{"compound": "sphalerite (zinc(II) sulfide)", "system": "+1.5% uniaxial strain along [111], other dimensions held", "method": "HSE06@PBE", "theoretical direct gap Eg,dir [eV]": 3.311, "experimental value": "unstrained ZnS (zinc blende, F-43m): band gap = 3.68 eV (direct, bulk)"}
{"compound": "rhombohedral LaCuSe2", "space_group": "R-3m", "method": "HSE06", "theoretical direct gap Eg,dir [eV]": 3.420}
{"compound": "tetragonal Ga2AlAs3", "space_group": "I-4m2", "system": "on the lattice of In2AlAs3", "method": "PBE0", "theoretical direct gap Eg,dir [eV]": 1.127}
{"compound": "2H delafossite copper(I) aluminate", "method": "PBE0", "theoretical direct gap Eg,dir [eV]": 4.653}
{"compound": "tetragonal AlBN2", "space_group": "P-4m2", "method": "GW (G₀W₀@PBE)", "theoretical direct gap Eg,dir [eV]": 4.518}
{"compound": "tetragonal barium dioxide", "system": "at 5 GPa", "method": "HSE06@PBE", "theoretical direct gap Eg,dir [eV]": 3.870}
{"compound": "B3 aluminium arsenide", "method": "PBE", "theoretical direct gap Eg,dir [eV]": 1.782, "experimental value": "smallest direct gap = 3.14 eV (zincblende, 300 K, transmission)"}
{"compound": "c-boron monophosphide", "system": "-0.5% uniaxial strain along [110]", "method": "HSE06", "theoretical direct gap Eg,dir [eV]": 4.293, "experimental value": "BP (F-43m): smallest direct gap = 4.25 eV (film, photo- and electroreflectance)"}
{"compound": "cubic aluminium antimonide (AlSb)", "space_group": "F-43m", "system": "+1.5% biaxial strain in the (001) plane", "method": "GW (G₀W₀@PBE)", "theoretical direct gap Eg,dir [eV]": 2.056, "experimental value": "AlSb (F-43m): smallest direct gap = 2.22 eV (single crystal, 300 K, p-type, electroreflectance)"}
{"compound": "rhombohedral LiAsCl6", "space_group": "R-3", "method": "HSE06@PBE", "theoretical direct gap Eg,dir [eV]": 2.509}
{"compound": "hexagonal-diamond germanium", "space_group": "P63/mmc", "system": "started as lonsdaleite", "method": "B3PW91", "theoretical direct gap Eg,dir [eV]": 0.748}
{"compound": "K2S", "space_group": "Fm-3m", "system": "at 1.5 GPa", "method": "GW (G₀W₀@PBE)", "theoretical direct gap Eg,dir [eV]": 4.672}
{"compound": "α-germanium monotelluride", "method": "mBJ", "theoretical direct gap Eg,dir [eV]": 0.869}
{"compound": "trigonal CdSb2O6", "space_group": "P-31m", "system": "on the lattice of PbSb2O6", "method": "HSE06@PBE", "theoretical direct gap Eg,dir [eV]": 3.122}
{"compound": "cubic strontium difluoride", "space_group": "Fm-3m", "method": "PBE+D3", "theoretical direct gap Eg,dir [eV]": 6.875}
{"compound": "antiperovskite Ca3NSb", "system": "+1.2% uniaxial strain along [001]", "method": "HSE06", "theoretical direct gap Eg,dir [eV]": 1.093}